First-principles data

rhombohedral aluminum nitride [R3m]
functional: r²SCAN
volume: 10 Å³ per atom
lab value: AlN (P63mc): volume = 10.43 Å³/atom (diffraction)

tetragonal CsLi2RbTe2 [P4mm]
functional: SevenNet-l3i5 (machine-learned potential)
remark: without LO-TO splitting
top optical phonon: 257 cm⁻¹

PtS [P42/m], -1.5% uniaxial strain along [110]
functional: TPSSh
theoretical smallest direct gap: 1.031 eV
lab value: PtS (tetragonal, B17, P42/mmc): band gap = 0.64 eV (polycrystal, thermal gap, p-type)

monoclinic strontium monogermanide [P2_1/m]
functional: LDA
density of states within about 0.4 eV of the Fermi level: 0.424 states/eV per atom

YRuGa [P-62m]
functional: HSE06
theoretical band gap: 0.0 eV

FrPtH [Cmcm]
functional: BEEF-vdW
elastic Debye temperature: 103.6 K

rhombohedral NO3Y3 [R-3m]
functional: EV93
mean electronic relative permittivity: 4.701
long-wavelength refractive index (mean over directions): 2.168
birefringence (extraordinary less ordinary index): 0.100

orthorhombic HS2Y [Pmn2_1]
functional: r2SCAN+D3(BJ)
hole mass (harmonic mean over directions): 0.744 m_e
highest zone-centre vibration of the computed cell: 2639 cm⁻¹

Ga4Al3P3Sb4 [R3m]
functional: HISS
theoretical smallest direct gap: 0.502 eV
hole mass (harmonic mean over directions): 0.222 m_e

monoclinic C4HfMoTi2 [P2/m]
functional: LAK
remark: doubtful: it includes the strain energy of another functional's geometry
energy of formation: -0.7 eV per atom

aluminum arsenide, +3% shear strain between [001] and [110]
functional: r²SCAN
lowest optical phonon at the zone centre (negative if imaginary): 353.2 cm⁻¹
mean lattice thermal conductivity at 300 K: 99.00 W/(m K)
mean lattice thermal conductivity at 300 K with a single isotope of each element: 99.00 W/(m K)
lab value: unstrained AlAs (sphalerite, F-43m): thermal conductivity = 84 W/(m K) (300 K)

tetragonal MnRh2Ta [P4/mmm]
functional: PBEsol+SOC
net moment: 0.5 μB per atom

orthorhombic Au2Si [Cmcm]
functional: HSE06
volume: 20 Å³ per atom

cubic AuLa2 [Fm-3m]
functional: HSE06
energy of formation: -0.4 eV per atom

VPdSb [F-43m], at 2.5 GPa
functional: r²SCAN
density of states within about 0.2 eV of the Fermi level: 0.740 states/eV per atom
mean Fermi velocity: 2.156 10⁵ m/s
spin polarisation near the Fermi level: 83.77 %
largest spin moment on one atom: 2.208 μB

tetragonal AgCuSn4 [P4/mmm]
functional: LDA
volume: 23 Å³ per atom

orthorhombic C6Si5Sn [Pmm2]
functional: PBEsol
longitudinal speed of sound in a polycrystal: 10.11 km/s
transverse speed of sound in a polycrystal: 6.282 km/s
elastic Debye temperature: 922.9 K

monoclinic AsH2SbSr2 [Pm]
functional: SevenNet-0+D3(BJ) (machine-learned potential)
remark: doubtful: it relaxed to a cell whose proportions differ from the given one's by over 8%
volume: 23 Å³ per atom

tetragonal GeNbTi [I4/mmm]
functional: r²SCAN
lattice constant a: 3.667 Å
lattice constant c: 14.60 Å
density: 7.217 g/cm³
mean distance to the nearest neighbour: 2.652 Å
mean distance from Nb to its 5 nearest neighbours: 2.689 Å

orthorhombic AlCuNi [Amm2], on the lattice of NiCuGa
functional: AM05
density of states within about 0.2 eV of the Fermi level: 0.368 states/eV per atom

L10 AuCu
functional: r²SCAN
density of states within about 0.2 eV of the Fermi level: 0.278 states/eV per atom

tetragonal CuIrLi4 [I422]
functional: r²SCAN
volume: 16 Å³ per atom

rhombohedral Al3CoTa2 [R-3m], +1% uniaxial strain along [11-20]
functional: HSE06
theoretical band gap: 0.0 eV

rhombohedral O12WY6 [R-3], +3% biaxial strain in the (11-20) plane, other dimensions held
functional: PBEsol
energy relative to the unstrained cell: 24.02 meV/atom
mean in-plane stress, positive in tension: 8.924 GPa

orthorhombic AsMgPPb [I2_12_12_1]
functional: LDA
volume: 27 Å³ per atom

monoclinic AgGaP2S2Se4 [C2]
functional: optB88-vdW
mean electron mass: 0.21 electron masses

RbIrTe2 [P-3m1]
functional: r²SCAN
remark: without LO-TO splitting
top optical phonon: 177 cm⁻¹

tetragonal CaMoSe4 [I4_1/a]
functional: TASK
mean electron mass: 0.85 electron masses

orthorhombic Cs4Li2Na2Se3Te [Fmm2]
functional: PET-OMat-S (machine-learned potential)
remark: without LO-TO splitting
top optical phonon: 264 cm⁻¹

monoclinic IrO4Rb4 [C2/m]
functional: vdW-DF-C09
remark: doubtful: it includes the strain energy of another functional's geometry
energy of formation: -1.5 eV per atom

Mg2Zn4S3Te3 [P3m1]
functional: PBEsol+D3
hole mass (harmonic mean over directions): 0.333 m_e

tetragonal IrLaSb2 [P4/nmm]
functional: HSE06
volume: 25 Å³ per atom